DFT results

hexagonal Sc$_3$Fe$_3$Si$_2$B in P$\bar{6}$2m, #189 was studied in DFT (r2SCAN), where its bulk modulus B equals 111 GPa.
Within r2SCAN+rVV10, tetragonal LiInS in P4/nmm, #129 is found to have a volume per atom of 20.7 A^3/atom.
Within r2SCAN+U, Na2CrReO6 in P21/c is found to have a net magnetization of 0.00 μB per atom.
Within r2SCAN+rVV10, rhombohedral thallium antimony disulfide in R$\bar{3}$m, #166 is found to have an E$_f$ of -0.37 eV atom⁻¹.
Within DFT (r2SCAN), trigonal Fe$_6$CoIrPt (10$\bar{1}$0) in P$\bar{3}$m1, #164 is found to have a work function of 4.32 eV.
Ge2MoS7 in Pc was studied in r2SCAN+rVV10, where its calculated minimum direct band gap equals 1.82 eV.
rhombohedral AgGaSn$_2$Bi$_4$ in R3m, #160 was studied in r2SCAN+rVV10, where its volume per atom equals 30.4 A^3/atom.
rhombohedral K$_3$Ag$_3$P$_2$ in R$\bar{3}$m, #166 was studied in r2SCAN+rVV10, where its calculated band-gap energy equals 1.34 eV.
Ag5Ge in P4/mmm (no spin) was studied in DFT (r2SCAN), where its volume per atom equals 17.5 A^3/atom.
Within DFT (r2SCAN), NaBaP in P63/mmc is found to have a ΔE (half-Heusler) of -12 meV per atom.
Within r2SCAN+rVV10, trigonal Ge$_3$C$_3$Sb$_2$ in P3, #143 is found to have an E$_f$ of 0.04 eV atom⁻¹.
Within DFT (r2SCAN), tetragonal Mn$_3$Cu$_2$ (1 0 0) in I4/mmm, #139 is found to have a surface energy γ of 1.84 J/m^2.
Within r2SCAN+rVV10, Cu2ZnSnO4 in C2/m is found to have a net magnetization of 0.00 μB per atom.
Within DFT (r2SCAN), trigonal MgTi$_2$CN$_2$ in P$\bar{3}$m1, #164 is found to have a shear modulus μ of 177 GPa and an elastic modulus of 422 GPa.
orthorhombic calcium tin oxide was studied in hybrid DFT (HSE06), where its calculated band-gap energy equals 4.19 eV. In the lab, CaSnO3 (Pnma) shows a band gap of 4.6 eV (powder, diffuse reflectance).
monoclinic Re$_2$BrCl$_7$ in P2/c, #13 was studied in r2SCAN+rVV10, where its E$_f$ equals -0.83 eV atom⁻¹.
Within r2SCAN+rVV10, orthorhombic Au$_2$VSb in Pmmn, #59 is found to have a maximum local magnetic moment of 2.03 Bohr magnetons, a magnetisation μ$_{0M}$ of 0.00 T, a magnitude of the spin polarization at the Fermi level of 8 % and an energy advantage of parallel spin alignment over the best alternative arrangement of -287 meV per magnetic atom.
orthorhombic VCrCo$_2$Si$_2$ in Pmn2$_1$, #31 was studied in DFT (r2SCAN), where its net magnetization equals 0.00 μB per atom.
Within r2SCAN+rVV10, orthorhombic Pb$_3$ZrO$_5$ in Pmma, #51 is found to have a net magnetization of 0.00 μB per atom.
Within DFT (r2SCAN), cubic MnIrBe$_2$ (2 1 0) in Fm$\bar{3}$m, #225 is found to have a surface energy γ of 2.50 J/m^2.
monoclinic Pb$_2$HfReO$_6$ in C2/m, #12 was studied in DFT (r2SCAN), where its maximum local magnetic moment equals 1.38 Bohr magnetons, its magnetisation μ$_{0M}$ equals 0.00 T and its energy advantage of parallel spin alignment over the best alternative arrangement equals -70 meV per magnetic atom.
Ni2GaAs in Pmn21 was studied in DFT (r2SCAN), where its net magnetization equals 0.00 μB per atom.
Ac2Ni3O9 in I23 was studied in DFT (r2SCAN), where its volume per atom equals 12.5 A^3/atom.
monoclinic AgAlTi$_2$O$_6$ in C2/m, #12 was studied in DFT (r2SCAN), where its E$_f$ equals -2.82 eV atom⁻¹.
orthorhombic Sn$_2$GeO$_6$ in Pbcn, #60 was studied in r2SCAN+rVV10, where its volume per atom equals 10.8 A^3/atom.
Within r2SCAN+DMFT at 600 K with a fixed double counting, paramagnetic, tetragonal Zr$_2$CrGe$_2$ in P4/mbm, #127 (double counting: fixed, bands: r2scan, kelvin: 600) is found to have an E$_g$ (DMFT, paramagnetic) of 0.0 eV, a largest screened local moment along one axis from paramagnetic DMFT of 0.70 Bohr magnetons and a maximum DMFT instantaneous local moment √⟨m_z²⟩ of 2.09 Bohr magnetons.
orthorhombic ScAl$_2$N$_3$ in Pnma, #62 was studied in DFT (r2SCAN), where its volume per atom equals 11.1 A^3/atom.
Within DFT (r2SCAN), hexagonal CoNiIr$_3$In$_2$ in P6$_3$/mmc, #194 is found to have a net magnetization of 0.69 μB per atom.
Within DFT (r2SCAN), tetragonal MnFeGa$_2$ in I4/mmm, #139 is found to have a maximum local magnetic moment of 3.33 Bohr magnetons, a magnetisation μ$_{0M}$ of 0.00 T, a magnitude of the spin polarization at the Fermi level of 0.00 % and an energy advantage of parallel spin alignment over the best alternative arrangement of -53 meV per magnetic atom.
Within a photovoltaic cell's simulation (drift-diffusion, with HSE06's gap and AMSET on r2SCAN's bands), rhombohedral HgCd$_4$Te$_5$ in R3m, #160 is found to have a η$_{PV}$ (520 nm laser illumination) of 17.5 %, a PV cell fill factor under monochromatic laser light at 520 nm of 75 %, a short-circuit current per unit incident power under 520 nm laser illumination of 413 mA/W and a V$_{oc}$ under 520 nm laser irradiation of 0.56 V.
Within r2SCAN+rVV10, ScCrTaO7 in P1 is found to have a volume per atom of 15.3 A^3/atom.
The (10-10) surface of NbWFe4 in P63mc was studied in DFT (r2SCAN), where its work function equals 4.35 eV.